## SnGe8Si3 (space group Pmm2)
vdW-DF-cx results
remark: doubtful: the gap is so narrow that the bands may be crossed or inverted
computed E$_{gap}$: 0.13 eV

## VMoS$_2$Se$_2$ (space group P$\bar{6}$m2)
HSE06 hybrid DFT results
computed E$_{gap}$: 0.00 eV

## In$_3$AlAs$_2$Sb$_2$ (space group Cmm2)
CAM-B3LYP results
computed E$_{gap}$: 2.78 eV

## PtAg$_3$ (space group Pm$\bar{3}$m), +2% isotropic strain within the (111) plane
HSE06 hybrid DFT results
remark: doubtful
Fermi velocity averaged over the Fermi surface: 11.20 10⁵ m/s

## In$_6$GaSbAs$_6$ (space group R3m)
HSE06 hybrid DFT results
remark: doubtful: the gap is so narrow that the bands may be inverted
hole effective mass (harmonic mean over directions): 0.066 m_e

## chalcopyrite ZnGeAs$_2$, +2.4% isotropic strain within the (110) plane
GW (G₀W₀@HSE06) results
computed smallest direct gap: 0.945 eV
experiment: unstrained ZnGeAs2 (chalcopyrite, I-42d): band gap = 1.15 eV (at Γ)

## Ba$_2$V$_3$O$_9$ (space group P2$_1$), uniaxial strain ε = +1.5% along [001]
r2SCAN+D3(BJ)-ATM results
atomic volume: 14.8 Å³ per atom
experiment: unstrained Ba2V3O9 (P21): volume = 14.70 Å³/atom (diffraction)

## YCu$_2$Al$_3$ (space group P6/mmm)
HISS results
computed E$_{gap}$: 0.00 eV

## Ca2Y2AgAuTe6 (space group Amm2), +2% biaxial strain in the (001) plane
DFT (PBEsol) results
computed E$_{gap}$: 0.67 eV

## Cs$_2$KRbTe$_2$ (space group P$\bar{4}$m2)
r2SCAN meta-GGA results
remark: without LO-TO splitting
highest-frequency Γ mode without LO–TO splitting: 91 cm⁻¹

## Ge5Si (space group I-4m2), +1.6% biaxial strain in the (001) plane
r2SCAN meta-GGA results
strain energy E$_s$: 4.607 meV/atom
half-trace of the in-plane stress tensor (compression negative): 2.183 GPa

## MgInBr$_3$ (space group Pm$\bar{3}$m)
GAM results
highest zone-center phonon frequency of the computed cell: 208.9 cm⁻¹